Relaxed structures from a DFT study of K on As's site in As2Se3 (C2/m)

They can include metastable forms and reference structures, such as a clean host or a free molecule. Learned potentials proposed many of the starting structures, and made any amorphous part.

A periodic cell (As19KSe30, charge -2), relaxed in r2SCAN+rVV10 with forces of up to 0.17 eV/Å left:
50
Lattice="-0.8078 0 9.4708 6.8407 -9.333 0.0162 6.8407 9.333 0.0162" pbc="T T T"
Se 5.063 -5.571 0.316
Se 11.965 0.003 0.303
Se 5.063 5.579 0.316
Se 5.037 -1.861 0.352
Se 5.036 1.868 0.351
As 9.54 -3.808 1.233
As 9.539 3.814 1.234
As 9.668 0.003 1.34
As 2.627 -1.752 1.52
As 2.625 1.758 1.518
Se 6.996 -7.246 2.529
Se 6.997 7.252 2.53
Se 7.093 -3.601 2.662
Se 7.186 0.002 2.693
Se 7.093 3.606 2.662
Se 3.483 0.004 3.061
Se 3.374 -3.708 3.223
Se 10.391 -1.876 3.247
Se 10.388 1.88 3.248
Se 3.375 3.713 3.221
As 7.884 -5.587 3.961
As 7.883 5.593 3.963
As 8.13 -1.85 4.068
As 8.128 1.854 4.067
K 0.813 0.006 4.71
As 11.425 0.002 5.333
As 4.854 -5.572 5.383
As 4.845 -1.863 5.436
As 4.845 1.867 5.436
As 4.855 5.578 5.382
Se 9.48 -3.734 6.288
Se 2.624 -1.924 6.343
Se 2.627 1.931 6.346
Se 9.479 3.74 6.291
Se 9.318 0.003 6.365
Se 5.775 -7.453 6.699
Se 5.875 -3.682 6.726
Se 5.876 3.688 6.724
Se 5.776 7.46 6.697
Se 5.839 0.002 6.756
As 3.371 -3.67 8.205
As 10.229 -1.911 8.192
As 10.229 1.916 8.193
As 3.372 3.674 8.205
As 3.35 0 8.315
Se 7.901 -5.539 9.103
Se 7.899 5.542 9.104
Se 7.922 -1.831 9.203
Se 0.995 0.001 9.215
Se 7.922 1.835 9.202

A periodic cell (As19KSe30), relaxed in r2SCAN+rVV10 with forces of up to 0.14 eV/Å left:
50
Lattice="-0.8078 0 9.4708 6.8407 -9.333 0.0162 6.8407 9.333 0.0162" pbc="T T T"
Se 5.038 -5.621 0.198
Se 5.198 -1.947 0.152
Se 11.845 0.047 0.289
Se 5.017 1.775 0.454
Se 5.095 5.698 0.476
As 2.857 -1.949 1.072
As 9.484 0.012 1.346
As 2.422 1.765 1.338
As 9.519 3.746 1.254
As 9.568 -3.808 1.386
Se 6.894 -7.27 2.445
Se 7.074 -3.64 2.643
Se 7.074 0.012 2.725
Se 7.17 3.855 2.751
Se 7.621 7.848 2.798
Se 3.649 -3.735 3.108
Se 2.828 -0.253 3.132
Se 10.304 1.873 3.213
Se 3.292 3.603 3.217
Se 10.274 -1.901 3.326
As 7.811 -5.641 3.918
As 8.007 -1.843 4.1
As 8.071 1.944 4.063
As 8.343 5.67 4.141
K 0.682 0.321 5.224
As 4.782 -5.631 5.281
As 4.909 -1.846 5.372
As 11.304 -0.09 5.358
As 4.82 5.552 5.399
As 5.059 1.885 5.465
Se 9.374 3.766 6.143
Se 2.681 -1.876 6.241
Se 9.484 -3.837 6.397
Se 9.203 -0.07 6.361
Se 2.859 1.999 6.414
Se 5.841 -3.742 6.642
Se 5.702 7.443 6.703
Se 5.547 -7.389 6.813
Se 5.923 -0.017 6.82
Se 6.007 3.736 6.758
As 3.404 -3.765 8.018
As 3.505 0.079 8.223
As 10.126 1.841 8.218
As 10.155 -1.953 8.259
As 3.495 3.689 8.326
Se 1.069 -0.057 9.03
Se 7.894 5.51 9.014
Se 7.972 -5.583 9.134
Se 7.855 -1.917 9.255
Se 7.744 1.823 9.314

A periodic cell (As19KSe30, charge -2), relaxed in r2SCAN+rVV10 with forces of up to 0.13 eV/Å left:
50
Lattice="-0.8078 0 9.4708 6.8407 -9.333 0.0162 6.8407 9.333 0.0162" pbc="T T T"
Se 4.981 -5.689 0.286
Se 11.811 -0.001 0.323
Se 4.981 5.689 0.285
Se 5.079 -2.164 0.646
Se 5.079 2.163 0.638
As 9.468 0 1.218
As 2.674 -1.813 1.343
As 2.672 1.814 1.34
As 9.432 -3.738 1.366
As 9.427 3.736 1.368
Se 7.029 -0.002 2.603
Se 7.08 -3.79 2.731
Se 7.079 3.788 2.729
Se 7.109 -7.445 2.925
Se 7.108 7.445 2.928
Se 10.221 -1.835 3.12
Se 10.22 1.833 3.12
Se 3.524 0.001 3.186
Se 3.442 -3.848 3.257
Se 3.445 3.845 3.252
As 8.003 -1.848 4.012
As 8 1.844 4.009
As 1.321 -0.001 4.243
As 8.121 -5.62 4.284
As 8.12 5.621 4.29
As 4.78 -1.933 5.178
As 4.784 1.932 5.185
As 4.78 -5.582 5.408
As 4.783 5.582 5.409
As 11.708 0 5.459
Se 2.564 -1.924 6.103
Se 2.568 1.923 6.108
Se 6.018 -0.004 6.215
Se 9.434 0 6.181
Se 9.413 -3.698 6.32
Se 9.413 3.698 6.325
Se 5.818 -3.717 6.67
Se 5.818 3.716 6.678
Se 5.795 -7.477 6.804
Se 5.796 7.477 6.803
As 10.121 -1.866 8.143
K 3.734 -0.005 8.127
As 10.121 1.864 8.143
As 3.417 -3.724 8.371
As 3.418 3.72 8.365
Se 7.782 -1.88 9.118
Se 7.781 1.878 9.117
Se 7.871 -5.648 9.174
Se 7.872 5.646 9.174
Se 0.948 -0.003 9.394

A periodic cell (As19KSe30), relaxed in r2SCAN+rVV10 with forces of up to 0.11 eV/Å left:
50
Lattice="-0.8078 0 9.4708 6.8407 -9.333 0.0162 6.8407 9.333 0.0162" pbc="T T T"
Se 11.945 0.001 0.149
Se 5.013 -5.72 0.238
Se 5.014 5.72 0.237
Se 0.562 -0.003 0.347
Se 5.146 -2.07 0.449
Se 5.147 2.071 0.448
As 9.415 -3.651 1.208
As 9.414 3.654 1.209
As 9.349 0.001 1.351
As 2.762 -2.06 1.459
As 2.767 2.058 1.46
Se 7.155 0 2.528
Se 7.101 -3.756 2.698
Se 7.101 3.754 2.7
Se 7.264 -7.438 2.835
Se 7.265 7.441 2.839
Se 3.463 -3.747 3.129
Se 10.254 -1.865 3.087
Se 10.253 1.864 3.086
Se 3.461 3.748 3.129
Se 3.63 0 3.271
As 8.058 -1.95 4.034
As 8.058 1.95 4.036
As 1.402 0.003 4.231
As 8.155 -5.582 4.293
As 8.158 5.583 4.296
As 4.817 -1.804 5.323
As 11.706 0 5.346
As 4.817 1.806 5.325
As 4.909 -5.562 5.407
As 4.908 5.563 5.411
Se 2.557 -2.001 6.08
Se 9.475 -0.001 6.146
Se 2.557 2.002 6.082
Se 9.446 -3.708 6.152
Se 9.448 3.709 6.151
Se 5.81 -7.477 6.768
Se 5.839 -3.729 6.763
Se 5.595 0 6.791
Se 5.84 3.727 6.765
Se 5.812 7.477 6.767
As 10.18 -1.918 8.009
As 10.182 1.917 8.009
As 3.502 -3.702 8.333
As 3.501 3.702 8.331
K 2.537 0 8.361
Se 7.78 -1.882 9.065
Se 7.78 1.883 9.068
Se 7.886 -5.663 9.208
Se 7.884 5.662 9.204

A periodic cell (As19KSe30), relaxed in r2SCAN+rVV10:
50
Lattice="-0.8078 0 9.4708 6.8407 -9.333 0.0162 6.8407 9.333 0.0162" pbc="T T T"
Se 5.034 -5.557 0.345
Se 11.818 0.022 0.317
Se 5.021 5.604 0.327
Se 4.992 -1.823 0.381
Se 4.994 1.889 0.369
As 9.551 0.017 1.145
As 2.507 -1.808 1.244
As 2.531 1.87 1.245
As 9.559 -3.779 1.444
As 9.569 3.818 1.461
Se 6.904 -7.284 2.465
Se 6.899 7.326 2.45
Se 7.06 -3.615 2.744
Se 7.063 3.666 2.742
Se 7.139 0.031 2.876
Se 3.317 3.674 3.149
Se 3.306 -3.615 3.165
Se 10.316 -1.901 3.211
Se 4.833 0.049 3.218
Se 10.322 1.947 3.23
As 7.811 -5.666 3.915
As 7.801 5.712 3.917
As 8.161 -2.014 4.281
As 8.164 2.063 4.289
K 1.069 0.015 4.601
As 11.541 0.032 5.354
As 4.917 -5.541 5.465
As 5.151 -1.811 5.495
As 5.162 1.825 5.471
As 4.927 5.591 5.473
Se 2.883 -1.857 6.223
Se 2.898 1.901 6.189
Se 9.458 -3.778 6.295
Se 9.361 0.035 6.257
Se 9.459 3.834 6.311
Se 5.799 -7.46 6.709
Se 5.795 7.519 6.715
Se 6.038 0.011 6.923
Se 5.933 -3.839 6.96
Se 5.925 3.9 6.97
As 3.47 -3.645 8.234
As 10.136 -1.951 8.163
As 3.429 0.013 8.187
As 10.137 2 8.173
As 3.468 3.688 8.209
Se 1.032 0.024 8.936
Se 7.891 -5.714 9.202
Se 7.853 -1.876 9.152
Se 7.859 1.937 9.159
Se 7.904 5.751 9.211

A periodic cell (As19KSe30, charge -2), relaxed in r2SCAN+rVV10:
50
Lattice="-0.8078 0 9.4708 6.8407 -9.333 0.0162 6.8407 9.333 0.0162" pbc="T T T"
Se 5.083 -1.841 0.345
Se 11.916 0.026 0.337
Se 5.082 1.901 0.345
Se 5.059 5.659 0.347
Se 5.062 -5.605 0.351
As 9.56 -3.729 1.293
As 2.578 -1.921 1.303
As 2.582 1.983 1.306
As 9.566 3.788 1.299
As 9.638 0.028 1.402
Se 7.012 -7.262 2.547
Se 7.011 7.313 2.541
Se 7.064 -3.596 2.683
Se 7.167 0.027 2.694
Se 7.064 3.65 2.681
Se 3.355 -3.708 3.23
Se 10.325 -1.856 3.23
Se 10.325 1.909 3.232
Se 3.355 3.76 3.225
Se 3.689 0.024 3.567
As 7.862 -5.582 3.97
As 7.861 5.635 3.967
As 8.075 -1.833 4.088
As 8.074 1.887 4.087
K 0.831 0.025 4.798
As 4.67 -1.663 5.12
As 4.665 1.716 5.118
As 4.936 -5.546 5.518
As 11.444 0.029 5.453
As 4.935 5.601 5.516
Se 9.494 -3.731 6.325
Se 9.494 3.786 6.332
Se 2.639 -1.911 6.381
Se 9.273 0.029 6.379
Se 2.634 1.964 6.378
Se 5.8 0.028 6.533
Se 5.761 -7.504 6.8
Se 5.757 7.561 6.799
Se 5.867 -3.82 6.905
Se 5.864 3.875 6.904
As 3.575 -3.655 8.132
As 3.57 3.712 8.127
As 10.174 -1.875 8.225
As 10.172 1.934 8.222
As 3.433 0.026 8.257
Se 1.057 0.023 9.12
Se 7.913 -5.628 9.213
Se 7.862 -1.842 9.221
Se 7.863 1.898 9.221
Se 7.918 5.68 9.213

A periodic cell (As39KSe60, charge -2), relaxed in r2SCAN+rVV10:
100
Lattice="-13.6814 0 -0.0324 -6.0329 9.333 -9.487 -6.0329 -9.333 -9.487" pbc="T T T"
Se -13.853 0 -18.635
As -16.202 0.002 -17.659
Se -11.887 -2.114 -16.412
Se -11.886 2.117 -16.412
Se -18.643 0.002 -16.265
Se -22.254 -0.001 -15.913
Se -15.421 -1.876 -15.803
Se -15.419 1.877 -15.804
As -10.977 -3.762 -14.959
As -10.972 3.762 -14.958
As -17.664 -1.87 -14.877
As -17.663 1.876 -14.875
K -11.256 0 -14.222
As -14.348 -0.002 -13.654
As -14.11 -3.76 -13.626
As -20.93 -1.877 -13.617
As -20.933 1.876 -13.618
As -14.112 3.76 -13.628
Se -16.351 -3.733 -12.732
Se -16.49 0 -12.665
Se -16.354 3.734 -12.733
Se -9.478 -5.596 -12.63
Se -9.442 -1.903 -12.604
Se -9.445 1.903 -12.604
Se -9.481 5.598 -12.63
Se -13.094 -5.619 -12.252
Se -19.919 -3.726 -12.257
Se -13.182 -1.873 -12.265
Se -19.933 -0.001 -12.252
Se -13.185 1.872 -12.266
Se -19.922 3.724 -12.258
Se -13.098 5.62 -12.254
As -8.687 -7.473 -10.787
As -15.613 -5.687 -10.791
As -8.69 -3.767 -10.781
As -15.602 -1.912 -10.8
As -8.704 -0.002 -10.798
As -15.602 1.904 -10.799
As -8.688 3.762 -10.78
As -15.616 5.681 -10.792
As -8.69 7.469 -10.788
Se -17.916 -5.556 -9.864
Se -11.053 0 -9.852
Se -17.919 5.555 -9.868
Se -11.031 -7.476 -9.828
Se -11.05 -3.74 -9.845
Se -17.915 -1.854 -9.792
Se -17.918 1.85 -9.793
Se -11.051 3.742 -9.845
Se -11.034 7.478 -9.828
Se -14.689 -7.46 -9.193
Se -14.712 -3.735 -9.203
Se -14.689 0.002 -9.211
Se -14.715 3.738 -9.206
Se -7.848 5.584 -9.152
Se -14.691 7.456 -9.192
Se -7.848 -5.584 -9.149
Se -7.851 -1.859 -9.135
Se -7.851 1.862 -9.135
As -17.07 3.794 -8.253
As -10.193 -5.578 -8.217
As -17.066 -3.792 -8.25
As -10.182 -1.857 -8.198
As -16.993 0.002 -8.178
As -10.182 1.863 -8.196
As -10.196 5.583 -8.22
As -17.129 -7.573 -7.963
As -17.128 7.574 -7.963
Se -12.642 -5.592 -6.754
Se -5.819 -3.61 -6.774
Se -12.662 -1.864 -6.754
Se -12.662 1.87 -6.756
Se -5.822 3.61 -6.775
Se -12.644 5.596 -6.757
Se -5.791 0 -6.73
Se -16.296 -5.598 -6.295
Se -9.413 -3.716 -6.342
Se -16.23 -1.865 -6.288
Se -9.436 0.003 -6.343
Se -16.231 1.869 -6.291
Se -9.416 3.72 -6.342
Se -16.3 5.599 -6.297
As -11.628 -3.723 -5.366
As -4.8 -1.847 -5.361
As -11.669 0.002 -5.395
As -4.802 1.847 -5.363
As -11.632 3.728 -5.37
As -14.931 0 -4.173
As -14.917 -3.727 -4.143
As -8.081 -1.851 -4.09
As -8.078 1.853 -4.088
As -14.913 3.726 -4.141
Se -10.335 -1.871 -3.205
Se -10.332 1.875 -3.202
Se -3.451 0.001 -3.134
Se -13.891 -1.868 -2.797
Se -13.889 1.868 -2.797
Se -7.072 -0.001 -2.727
As -9.552 -0.001 -1.157
Se -11.919 0.001 -0.231

A periodic cell (As39KSe60), relaxed in r2SCAN+rVV10:
100
Lattice="-13.6814 0 -0.0324 -6.0329 9.333 -9.487 -6.0329 -9.333 -9.487" pbc="T T T"
Se -14.037 -0.003 -18.482
As -16.355 -0.004 -17.833
Se -11.803 -2.109 -16.414
Se -11.804 2.111 -16.414
Se -18.837 -0.015 -16.172
Se -15.539 -1.871 -15.777
Se -15.531 1.872 -15.783
Se -21.141 -0.003 -15.595
As -10.886 -3.786 -14.934
As -10.882 3.782 -14.934
As -17.665 -2.079 -14.679
As -17.635 2.102 -14.649
K -11.128 -0.001 -14.215
As -14.146 -3.732 -13.712
As -14.318 -0.01 -13.706
As -14.151 3.724 -13.727
As -20.719 -1.868 -13.553
As -20.717 1.813 -13.589
Se -16.393 -3.764 -12.766
Se -16.404 3.765 -12.786
Se -9.272 -1.902 -12.673
Se -9.26 1.889 -12.686
Se -9.403 -5.635 -12.609
Se -16.456 -0.002 -12.639
Se -9.398 5.629 -12.614
Se -13.166 -1.87 -12.355
Se -13.174 1.869 -12.363
Se -13.105 -5.57 -12.314
Se -13.114 5.56 -12.32
Se -19.796 -0.018 -12.128
Se -19.834 -3.893 -12.008
Se -19.836 3.894 -12.008
As -8.735 -7.434 -10.796
As -15.473 -5.725 -10.791
As -15.598 -1.905 -10.813
As -8.622 -0.001 -10.825
As -15.601 1.882 -10.817
As -8.581 3.758 -10.761
As -15.463 5.72 -10.783
As -8.73 7.428 -10.805
As -8.609 -3.761 -10.748
Se -11.066 -7.442 -9.932
Se -11.004 0.006 -9.932
Se -11.061 7.434 -9.937
Se -11.042 -3.698 -9.844
Se -17.88 -1.92 -9.808
Se -17.884 1.91 -9.812
Se -11.039 3.702 -9.845
Se -17.828 -5.734 -9.739
Se -17.83 5.727 -9.741
Se -14.579 -7.468 -9.257
Se -14.701 0.006 -9.255
Se -14.572 7.458 -9.26
Se -14.637 -3.732 -9.175
Se -14.638 3.737 -9.179
Se -7.889 -5.584 -9.091
Se -7.809 -1.87 -9.14
Se -7.802 1.865 -9.148
Se -7.882 5.579 -9.097
As -10.179 -1.844 -8.257
As -10.177 1.858 -8.262
As -10.23 -5.524 -8.18
As -17.013 0.005 -8.216
As -10.227 5.519 -8.192
As -17.186 -7.446 -8.121
As -16.908 -3.728 -8.117
As -16.908 3.736 -8.122
As -17.197 7.446 -8.128
Se -5.767 -3.628 -6.754
Se -12.651 -1.817 -6.801
Se -12.648 1.828 -6.808
Se -5.772 3.626 -6.754
Se -5.783 0 -6.744
Se -12.677 -5.511 -6.624
Se -12.684 5.512 -6.646
Se -9.423 -3.707 -6.389
Se -16.205 -1.849 -6.366
Se -16.205 1.848 -6.369
Se -9.422 3.711 -6.388
Se -16.227 -5.564 -6.273
Se -9.39 0.003 -6.322
Se -16.231 5.555 -6.272
As -11.643 -3.62 -5.375
As -4.773 -1.836 -5.376
As -11.637 0.003 -5.428
As -4.773 1.835 -5.38
As -11.646 3.634 -5.386
As -8.072 -1.852 -4.157
As -8.064 1.846 -4.153
As -14.775 0 -4.053
As -14.754 -3.719 -4.001
As -14.761 3.713 -4
Se -10.279 -1.862 -3.202
Se -3.365 -0.001 -3.164
Se -10.273 1.865 -3.193
Se -7.053 -0.006 -2.775
Se -13.81 -1.821 -2.666
Se -13.813 1.824 -2.662
As -9.444 -0.003 -1.239
Se -11.902 -0.002 -0.262

A periodic cell (As39KSe60, charge -2), relaxed in r2SCAN+rVV10:
100
Lattice="-13.6814 0 -0.0324 -6.0329 9.333 -9.487 -6.0329 -9.333 -9.487" pbc="T T T"
Se -13.832 0.005 -18.626
As -16.182 -0.002 -17.64
Se -11.882 -2.116 -16.418
Se -11.874 2.121 -16.418
Se -18.607 0.002 -16.317
Se -15.447 -1.883 -15.78
Se -15.443 1.882 -15.781
Se -22.056 0.004 -15.528
As -10.981 -3.791 -14.942
As -17.697 -1.885 -14.904
As -17.691 1.898 -14.896
As -10.977 3.795 -14.94
K -11.281 0.002 -14.204
As -21.121 -1.728 -13.951
As -21.121 1.721 -13.956
As -14.409 -0.003 -13.693
As -14.162 -3.768 -13.605
As -14.172 3.764 -13.624
Se -9.428 -5.63 -12.66
Se -16.4 -3.764 -12.688
Se -16.408 3.761 -12.715
Se -9.424 5.635 -12.661
Se -9.471 -1.932 -12.622
Se -16.534 0.001 -12.644
Se -9.466 1.932 -12.623
Se -19.999 -0.01 -12.509
Se -13.229 -1.876 -12.282
Se -13.236 1.871 -12.291
Se -13.122 -5.617 -12.24
Se -19.929 -3.862 -12.153
Se -13.138 5.616 -12.244
Se -19.92 3.867 -12.146
As -8.541 -3.768 -10.881
As -8.661 0 -10.918
As -15.652 1.914 -10.853
As -8.538 3.768 -10.878
As -8.688 -7.478 -10.773
As -15.526 -5.727 -10.803
As -15.648 -1.925 -10.849
As -15.531 5.716 -10.805
As -8.69 7.475 -10.776
Se -17.962 -1.92 -9.859
Se -11.017 0 -9.926
Se -17.965 1.914 -9.856
Se -11.029 -7.486 -9.841
Se -17.895 -5.708 -9.809
Se -11.064 -3.724 -9.843
Se -11.062 3.727 -9.848
Se -17.911 5.706 -9.799
Se -11.032 7.486 -9.846
Se -14.65 -7.475 -9.204
Se -7.847 -5.591 -9.162
Se -14.724 -3.71 -9.185
Se -7.804 -1.873 -9.219
Se -14.76 0.011 -9.23
Se -7.807 1.878 -9.219
Se -14.732 3.724 -9.193
Se -7.857 5.599 -9.162
Se -14.653 7.464 -9.213
As -10.206 -5.527 -8.281
As -10.148 -1.883 -8.303
As -10.152 1.892 -8.301
As -10.215 5.535 -8.282
As -17.034 -3.688 -8.209
As -17.042 0.005 -8.228
As -17.042 3.698 -8.207
As -17.249 -7.401 -8.127
As -17.261 7.405 -8.13
Se -12.671 -5.593 -6.782
Se -5.855 -3.608 -6.757
Se -12.645 -1.844 -6.827
Se -12.651 1.849 -6.831
Se -5.86 3.612 -6.766
Se -12.682 5.595 -6.791
Se -5.861 -0.001 -6.72
Se -9.433 -3.72 -6.377
Se -16.275 -1.846 -6.418
Se -16.281 1.841 -6.416
Se -9.442 3.725 -6.378
Se -16.33 -5.55 -6.302
Se -9.393 0.005 -6.302
Se -16.339 5.546 -6.301
As -11.638 0.005 -5.456
As -11.671 3.709 -5.452
As -11.657 -3.697 -5.442
As -4.823 -1.829 -5.384
As -4.831 1.838 -5.387
As -14.798 -3.718 -4.059
As -8.114 -1.835 -4.14
As -14.814 -0.001 -4.089
As -8.111 1.835 -4.133
As -14.801 3.711 -4.062
Se -10.326 -1.869 -3.201
Se -3.398 0.005 -3.181
Se -10.322 1.878 -3.187
Se -7.084 0.001 -2.775
Se -13.841 -1.811 -2.726
Se -13.839 1.815 -2.729
As -9.514 -0.004 -1.172
Se -11.926 -0.001 -0.252

A periodic cell (As19KSe30), relaxed in r2SCAN+rVV10 with forces of up to 0.22 eV/Å left:
50
Lattice="-0.8078 0 9.4708 6.8407 -9.333 0.0162 6.8407 9.333 0.0162" pbc="T T T"
Se 11.921 0.039 0.309
Se 5.208 1.907 0.256
Se 5.063 -5.61 0.428
Se 4.999 -1.818 0.479
Se 5.317 5.743 0.572
As 2.633 -1.919 1.156
As 2.562 1.953 1.24
As 9.57 3.757 1.314
As 9.595 -3.783 1.463
As 9.456 0.013 1.556
Se 6.576 7.023 2.16
Se 7.089 -7.405 2.455
Se 6.956 3.54 2.633
Se 7.209 -0.007 2.728
Se 7.173 -3.705 2.786
Se 3.175 -3.611 3.223
Se 3.396 3.662 3.236
Se 10.299 -1.825 3.339
Se 10.262 1.978 3.287
Se 3.808 0.019 3.641
As 7.671 5.516 3.819
As 7.922 -5.75 3.974
As 8.003 1.849 4.102
As 8.203 -2.108 4.408
K 0.864 -0.207 4.634
As 4.818 1.617 5.119
As 4.741 -1.766 5.17
As 4.799 5.668 5.417
As 5.005 -5.551 5.507
As 11.484 0.079 5.492
Se 9.337 -3.717 6.187
Se 9.546 3.84 6.349
Se 2.693 -1.908 6.434
Se 2.775 1.994 6.421
Se 9.294 0.026 6.513
Se 5.877 -0.094 6.569
Se 5.707 7.575 6.731
Se 5.815 -7.486 6.806
Se 5.876 4.001 6.834
Se 5.922 -3.808 6.896
As 3.553 -3.75 8.116
As 3.768 3.57 8.098
As 3.477 -0.024 8.222
As 10.107 -1.667 8.317
As 10.202 1.937 8.318
Se 1.093 0.08 8.971
Se 7.95 5.663 9.11
Se 7.957 -5.56 9.282
Se 7.872 1.921 9.251
Se 7.834 -1.821 9.364

A periodic cell (As39KSe60), relaxed in r2SCAN+rVV10:
100
Lattice="-13.6814 0 -0.0324 -6.0329 9.333 -9.487 -6.0329 -9.333 -9.487" pbc="T T T"
Se -13.838 0.053 -18.663
As -16.206 0.035 -17.658
Se -11.858 2.117 -16.442
Se -18.618 0.029 -16.334
Se -15.438 1.921 -15.788
Se -15.487 -1.839 -15.703
Se -22.109 -0.008 -15.526
As -10.929 3.771 -14.969
As -17.73 -1.849 -14.867
As -17.695 1.907 -14.93
K -11.353 -0.231 -14.466
As -21.066 1.564 -14.036
As -21.125 -1.912 -13.852
As -14.379 0.03 -13.673
As -14.208 -3.746 -13.648
As -14.038 3.761 -13.602
Se -9.517 -5.63 -12.678
Se -16.43 -3.748 -12.688
Se -16.286 3.787 -12.661
Se -9.372 5.625 -12.715
Se -9.535 -1.921 -12.6
Se -16.505 0.054 -12.632
Se -9.398 1.957 -12.643
Se -19.988 -0.144 -12.53
Se -13.13 -5.591 -12.257
Se -13.233 -1.863 -12.301
Se -13.127 1.851 -12.303
Se -19.98 -3.817 -12.249
Se -19.856 3.857 -12.178
Se -13.031 5.616 -12.235
As -8.41 3.592 -11.028
As -8.66 -3.777 -10.856
As -15.638 -1.917 -10.872
As -8.646 -0.099 -10.862
As -15.497 5.646 -10.914
As -8.702 -7.421 -10.781
As -15.507 -5.661 -10.81
As -15.548 1.862 -10.799
As -8.666 7.577 -10.787
Se -17.844 5.658 -9.95
Se -17.954 -1.908 -9.862
Se -11.002 0.037 -9.9
Se -17.881 1.864 -9.888
Se -11.043 -7.496 -9.833
Se -17.884 -5.675 -9.809
Se -11.071 -3.719 -9.828
Se -10.995 3.771 -9.762
Se -10.982 7.472 -9.792
Se -7.739 1.845 -9.295
Se -14.645 -7.431 -9.228
Se -7.849 -5.572 -9.179
Se -14.701 -3.718 -9.237
Se -7.813 -1.897 -9.22
Se -14.707 -0.043 -9.22
Se -14.691 3.696 -9.153
Se -14.768 7.505 -9.115
Se -7.577 5.612 -8.913
As -17.133 7.423 -8.395
As -10.129 1.905 -8.342
As -16.983 3.646 -8.252
As -10.206 -5.534 -8.243
As -17.033 -3.726 -8.242
As -10.154 -1.876 -8.217
As -17.014 -0.064 -8.228
As -17.186 -7.393 -8.126
As -10.14 5.546 -8.12
Se -6.293 6.882 -7.324
Se -12.582 1.824 -6.864
Se -12.652 -5.569 -6.817
Se -5.804 -3.639 -6.784
Se -12.609 -1.853 -6.828
Se -5.823 -0.072 -6.765
Se -5.92 3.42 -6.838
Se -12.602 5.584 -6.83
Se -16.284 -5.58 -6.373
Se -9.412 -3.727 -6.407
Se -16.231 -1.87 -6.416
Se -16.275 1.832 -6.407
Se -9.348 -0.047 -6.301
Se -9.424 3.714 -6.291
Se -16.479 5.561 -6.339
As -5.113 5.386 -5.652
As -11.641 -3.703 -5.449
As -4.777 -1.893 -5.397
As -11.585 0 -5.448
As -4.827 1.75 -5.411
As -11.675 3.688 -5.436
As -8.008 -1.833 -4.152
As -14.762 -3.697 -4.079
As -14.796 0.011 -4.11
As -8.06 1.842 -4.125
As -14.899 3.728 -4.132
Se -10.229 -1.899 -3.214
Se -10.291 1.841 -3.191
Se -3.373 -0.073 -3.094
Se -13.798 -1.764 -2.756
Se -7.027 0.005 -2.763
Se -13.871 1.888 -2.781
As -9.497 0.088 -1.27
Se -11.873 0.038 -0.416

A periodic cell (As19KSe30), relaxed in r2SCAN+rVV10:
50
Lattice="-0.8078 0 9.4708 6.8407 -9.333 0.0162 6.8407 9.333 0.0162" pbc="T T T"
Se 11.975 0.094 0.178
Se 5.094 -5.606 0.361
Se 5.019 -1.894 0.384
Se 5.071 1.929 0.362
Se 5.422 5.902 0.425
As 2.559 -1.818 1.348
As 9.587 3.799 1.301
As 9.557 -3.735 1.351
As 9.356 0.01 1.449
As 2.618 1.707 1.578
Se 6.701 6.937 2.115
Se 7.046 -7.341 2.492
Se 7.27 -3.672 2.672
Se 7.208 0.026 2.654
Se 7.208 3.678 2.87
Se 3.456 -0.038 3.049
Se 3.556 -3.669 3.158
Se 3.416 3.661 3.205
Se 10.348 -1.814 3.264
Se 10.381 1.893 3.256
As 7.94 -5.686 3.963
As 8.132 1.777 4.145
As 8.297 5.328 4.287
As 8.279 -2.08 4.384
K 0.765 -0.28 4.538
As 4.8 -5.512 5.163
As 4.77 5.669 5.221
As 11.392 0.122 5.32
As 4.922 -1.756 5.39
As 4.9 1.92 5.413
Se 9.334 -3.705 6.075
Se 9.326 3.832 6.057
Se 2.717 -1.814 6.389
Se 9.269 0.044 6.38
Se 5.928 -3.687 6.535
Se 2.657 1.986 6.463
Se 5.692 -7.337 6.571
Se 5.85 3.816 6.595
Se 5.69 7.483 6.626
Se 5.893 0.086 6.78
As 3.471 -3.632 8.202
As 10.228 -1.692 8.261
As 3.43 0.01 8.323
As 10.199 1.906 8.321
As 3.295 3.56 8.298
Se 8.01 5.565 9.053
Se 7.885 -5.465 9.152
Se 1.06 -0.022 9.15
Se 7.864 1.925 9.24
Se 7.848 -1.811 9.306

A periodic cell (As19KSe30), relaxed in r2SCAN+rVV10 with forces of up to 0.21 eV/Å left:
50
Lattice="-0.8078 0 9.4708 6.8407 -9.333 0.0162 6.8407 9.333 0.0162" pbc="T T T"
Se 11.947 -0.067 0.216
Se 5.092 1.954 0.207
Se 4.992 5.562 0.263
Se 5.133 -5.67 0.43
Se 5.002 -1.723 0.464
As 2.734 2.013 1.132
As 9.444 -3.71 1.234
As 9.542 -0.047 1.233
As 9.589 3.85 1.287
As 2.33 -1.706 1.405
Se 6.87 7.218 2.483
Se 7.163 0.047 2.734
Se 7.139 3.613 2.696
Se 7.508 -7.838 2.837
Se 7.138 -3.776 2.788
Se 3.57 3.734 3.046
Se 3.338 -3.571 3.22
Se 10.321 -1.876 3.212
Se 2.7 0.244 3.157
Se 10.339 1.926 3.438
As 7.885 5.609 3.952
As 8.086 -1.919 4.08
As 8.335 -5.645 4.212
As 8.013 1.841 4.182
As 11.215 0.299 5.103
K 0.547 -0.339 5.267
As 4.856 5.599 5.334
As 4.806 -5.43 5.375
As 4.858 1.814 5.382
As 5.013 -1.819 5.501
Se 9.406 -3.772 6.106
Se 2.598 1.898 6.2
Se 9.251 0.076 6.344
Se 2.805 -1.986 6.428
Se 9.479 3.869 6.422
Se 5.691 -7.328 6.615
Se 5.811 3.653 6.667
Se 5.995 -3.643 6.787
Se 5.868 0.067 6.85
Se 5.669 7.18 6.935
As 3.366 3.76 8.027
As 10.326 -1.878 8.194
As 10.219 1.989 8.182
As 3.509 -3.63 8.311
As 3.414 -0.064 8.307
Se 7.827 -5.476 9.013
Se 0.962 0.034 9.065
Se 7.963 5.532 9.148
Se 7.904 1.919 9.216
Se 7.757 -1.762 9.264
